First-principles data

At the DFT (PBEsol) level, MgZr3 [P-6m2] shows a mean ρ0 × λ over crystal directions of 14.78 10⁻¹⁶ Ω m², a basal-plane ρλ of 12.75 10⁻¹⁶ Ω m², a ρλ product along [001] of 21.66 10⁻¹⁶ Ω m², a ν (Hill average) of 0.357, a polycrystalline longitudinal elastic wave velocity vl of 4.433 km/s and a transverse sound velocity vt of the polycrystalline aggregate of 2.089 km/s.

At the mBEEF level, Lu2SiO5 [I41/amd, #141] shows a heat of formation of -3.52 eV per atom.

According to AM05, Nb2Ir3 [Immm, #71] has a mean atomic volume of 15.3 Å3/atom.

At the DFT (PBEsol) level, two-layer pseudowollastonite (CaSiO3) (biaxial ε∥ = +1%, (001) plane) shows an elastic strain energy of 0.891 meV atom⁻¹ and an average in-plane normal stress (+ tensile, − compressive) of 1.076 GPa.

According to r2SCAN meta-GGA, Cd3Pd3Zn2 [Immm] has a near-Fermi-level density of states (DOS, window half-width ≈ 0.4 eV) of 0.265 states/eV per atom and a highest Gamma-point phonon wavenumber of the calculated cell of 186.6 cm⁻¹.

At the r2SCAN+D3(BJ)-ATM level, Lu2O3 [Pnma, #62] (in the Y2O3 lattice) shows a direction-averaged optical dielectric constant of 4.443 and a static refractive index n(0) averaged over directions of 2.108. Experimentally, unstrained Lu2O3 (Ia-3) has an electronic permittivity of 4 and a refractive index of 1.91 (ceramic).

According to MACE-MPA-0 (machine-learned potential), CaSn2Se3 [P-3m1] has a Voigt–Reuss–Hill shear modulus of 22.78 GPa, a Young's modulus (Voigt–Reuss–Hill average) of 58.90 GPa, a second-order elastic constant C11 of 76.01 GPa, a second-order elastic constant C12 of 27.96 GPa, a second-order elastic constant C13 of 37.60 GPa and a second-order elastic constant C33 of 68.45 GPa.

At the DFT (PBEsol) level, YSbO4 [I41/amd, #141] shows a calculated band gap of 2.45 eV.

At the DFT (PBEsol) level, Ga2AlBN4 [R3m, #160] (remark: doubtful) shows an effective mass of electrons of 0.40 m_e.

At the DFT (PBEsol) level, In6P3AsSb2 [P3m1] (remark: without LO-TO splitting) shows a highest optical phonon frequency at Γ of 308 cm⁻¹.

At the r2SCAN meta-GGA level, YAgSe2 [C2/m, #12] (biaxial ε∥ = -1%, (010) plane) shows an elastic strain energy of 1.288 meV atom⁻¹ and an average in-plane normal stress (+ tensile, − compressive) of -0.797 GPa.

According to r2SCAN meta-GGA, Pt2Al3 [I4/mmm, #139] has a heat of formation of -0.87 eV per atom. Experiment gives Pt2Al3 (P-3m1) a formation enthalpy of -475 kJ/mol (quoted from the de Boer and Pretorius compilations).

At the DFT (PBEsol) level, LaZnAl [P4/nmm, #129] shows a near-Fermi-level density of states (DOS, window half-width ≈ 0.2 eV) of 0.848 states/eV per atom, an orientationally averaged unscreened plasma frequency of 3.508 eV, an ab-plane unscreened plasma frequency of 3.926 eV, an intraband plasma energy for polarisation parallel to the c axis of 2.468 eV, a mean ρ0 × λ over crystal directions of 15.73 10⁻¹⁶ Ω m² and a basal-plane ρλ of 13.13 10⁻¹⁶ Ω m².

According to r2SCAN+rVV10, ordered Ge0.125Si0.875 [P-4m2, #115] (uniaxial strain ε = -1.5% along [001]) has a mean atomic volume of 20.2 Å3/atom.

According to SevenNet-l3i5+D3(BJ) (machine-learned potential), 3R-Lu2CCl2 (at 1.5 gigapascals) has a lowest ω_opt(Γ) (< 0 if imaginary) of 79.52 cm⁻¹.

At the DFT (PBEsol) level, ordered Zn2Se0.5S0.5Po [I-4, #82] (remark: without LO-TO splitting) shows a highest optical phonon frequency at Γ of 286 cm⁻¹.

At the PET-MAD-S 1.6 (machine-learned potential) level, In2Ga3AlN6 [P3m1, #156] shows a second-order elastic constant C44 of 70.76 GPa, a ν (Hill average) of 0.285, a Vickers hardness HV from an empirical formula of 13.05 GPa, a polycrystalline longitudinal elastic wave velocity vl of 6.886 km/s, a transverse sound velocity vt of the polycrystalline aggregate of 3.776 km/s and a ΘD (elastic) of 539.3 K.

According to PET-OMAD-S (machine-learned potential), LuCuSn [P63/mmc, #194] (remark: without LO-TO splitting) has a highest optical phonon frequency at Γ of 198 cm⁻¹.

At the rev-vdW-DF2 level, Al2TeS4 [C2/m] shows a calculated band gap of 1.53 eV.

At the HSE06 hybrid DFT level, ScPdSi [P-62m, #189] shows a calculated band gap of 0.00 eV. Experimentally, ScPdSi (Pnma) has a band gap of 0 eV (a metal, no gap).

At the r2SCANh level, Fr2MoAgCl6 [Fm-3m] (on the lattice of Fr2MoAgBr6) shows a maximum atom-resolved spin moment of 2.382 Bohr magnetons.

At the r2SCAN meta-GGA level, NaIrS2 [P-3m1, #164] shows a lattice parameter along the a axis of 3.638 Å, a unit-cell parameter c of 6.263 Å, a ρ of 6.461 g/cm3 and an avg. NN distance rNN of 2.521 Å.

At the DFT (PBEsol) level, ordered Zr1.5Ti0.5FeAl3 [R3m, #160] shows a near-Fermi-level density of states (DOS, window half-width ≈ 0.4 eV) of 0.982 states/eV per atom, a spin polarisation of the electronic states near the Fermi level of -7.88 %, a highest Gamma-point phonon wavenumber of the calculated cell of 488.4 cm⁻¹, a maximum atom-resolved spin moment of 1.682 Bohr magnetons and an alloy formation enthalpy from the R-3m parent compounds Zr2FeAl3 and Ti2FeAl3 of 5.593 meV atom⁻¹.

At the DFT (PBEsol) level, Ce2O2Te [P-3m1, #164] shows a ρ of 7.219 g/cm3, an avg. NN distance rNN of 2.494 Å, a lattice parameter along the a axis of 3.986 Å, a unit-cell parameter c of 7.352 Å and an average of the 4 shortest interatomic distances from the Ce site of 2.355 Å.